Computed values

r2SCAN predicts that a (311)-oriented metallic silver surface [Fm-3m, cubic] (4.9 Å film) has a density of states within about 0.2 eV of the Fermi level of 0.294 states/eV per atom.
Experiment gives Co2CaSi2 (I4/mmm) a = 3.916, c = 9.918 Å (X-ray diffraction). PBEsol predicts that Co$_{2}$CaSi$_{2}$ [I4/mmm, tetragonal] has a lattice constant a of 3.845 Å, a lattice constant c of 9.812 Å, a density of 4.902 g/cm³, a mean distance to the nearest neighbour of 2.398 Å and a shortest distance between two atoms of 2.245 Å.
HSE06 predicts that lead incorporated on the indium sublattice (Pb$_\text{In}$) (site 2 of 2) in BiIn$_{3}$Te$_{4}$ [Pmmn, orthorhombic] (1 in 12) has a density of states within about 0.4 eV of the Fermi level of 0.391 states/eV per atom.
In the lab, WO3 (P21/c) shows a = 7.297, b = 7.528, c = 7.68 Å (monoclinic, powder, P21/n setting, XRD Rietveld refinement, on the paper's own axes). r2SCAN gives monoclinic tungstia [P2$_{1}$/c, monoclinic] a lattice constant a of 7.628 Å, a lattice constant b of 7.395 Å, a lattice constant c of 10.70 Å and a β of the conventional cell of 134.4 °.